Simulation summary

| Compound | Symmetry | Case | Functional | Remark | Formation energy [eV/atom] | observed |
|---|---|---|---|---|---|---|
| orthorhombic TiGeTe4 | Cmc21 | 2D slab, 1 monolayer | r²SCAN+rVV10+SOC | doubtful: it includes the strain energy of another functional's geometry | -0.35 | - |
| monoclinic SnPtPd3Zr4GeSi2 | Cm | - | r2SCAN | - | -0.91 | - |
| orthorhombic IrY3 | Pnma | - | PET-OMAD-S (machine-learned potential) | - | -0.54 | - |
| LaNi2Ga | R-3m | - | HSE06 | doubtful: it includes the strain energy of another functional's geometry | -0.54 | - |
| orthorhombic Zn3CdSe2Te2 | Amm2 | - | PET-OMat-S+D3(BJ) (machine-learned potential) | - | -0.47 | - |
| triclinic SnCd2Se2S2 | P1 | - | HSE06 | - | -0.58 | - |
| orthorhombic Ru3Cr | Pmmn | - | MACE-MPA-0 (machine-learned potential) | - | 0.01 | - |
| orthorhombic Ni2Pd4Ge2Si | Amm2 | - | HSE06 | doubtful: it includes the strain energy of another functional's geometry | -0.67 | - |
| Sr2Ni4Mg5Zn | Cmmm | - | PBEsol | - | -0.05 | - |
| rhombohedral Al5PSb4 | R3m | - | PBEsol | - | -0.16 | - |
| monoclinic Ca6Li2NaN3Se3 | C2/m | - | r2SCAN | - | -1.36 | - |
| tetragonal Ga3FeSc4 | P4/mmm | - | r2SCAN | - | -0.50 | - |
| monoclinic Pt4Mg8YCaSr2 | Cm | - | PET-OMat-S (machine-learned potential) | - | -0.63 | - |
| tetragonal Ga5CuCo4 | P4/mmm | - | HSE06 | doubtful: it includes the strain energy of another functional's geometry | -0.14 | - |
| Zr6AlGa2N3 | C2/m | - | PET-OMat-S (machine-learned potential) | - | -1.13 | - |
| tetragonal Cu3Pt | I4/mmm | - | r2SCAN | - | -0.14 | Cu3Pt (Pm-3m): formation enthalpy -43.2 kJ/mol |
| cubic Sr6GeO8 | Fm-3m | - | r²SCAN+D3(BJ)-ATM | - | -2.78 | - |
| tetragonal Zn2IrTa | I-4m2 | - | r²SCAN+D3(BJ)+SOC | - | -0.33 | - |
| orthorhombic PbInClI2 | Cmcm | - | SOGGA | doubtful: it includes the strain energy of another functional's geometry | -0.78 | - |
| trigonal Ga2SiGeO6 | P31m | - | SCAN+rVV10 | - | -2.13 | - |
| MgPt5Pd2 | I4/mmm | - | PBEsol | - | -0.32 | - |
| hexagonal Zn2BeSTe2 | P63mc | - | PBEsol | - | -0.49 | - |
| Zn2PAs3 | Cmc21 | - | r2SCAN | - | -0.15 | - |
| monoclinic MnBaAs2O8 | C2/m | - | r2SCAN | not the ground state | -1.94 | - |
| tetragonal Zr5HfSc2N8 | I4/mmm | - | PET-OMat-S (machine-learned potential) | - | -1.89 | - |
| monoclinic GaIn2Sc2N5 | C2/m | - | SevenNet-l3i5 (machine-learned potential) | - | -0.64 | - |
| cubic CoRuTiGe | F-43m | - | r2SCAN | doubtful: it includes the strain energy of another functional's geometry | -0.56 | - |
| orthorhombic Ga2Cu12AuAg | Imm2 | - | PET-MAD-S 1.6 (machine-learned potential) | - | -0.02 | - |
| monoclinic FeMoCr2Ta2 | C2/m | - | SevenNet-0 (machine-learned potential) | - | -0.20 | - |
| monoclinic Sc4SbBi3 | P2/c | - | PBEsol | - | -0.80 | - |
| monoclinic Sc3BiYLaO9 | Cm | - | r2SCAN | - | -3.31 | - |
| orthorhombic Sn2Gd | Cmcm | - | PBEsol | - | -0.70 | - |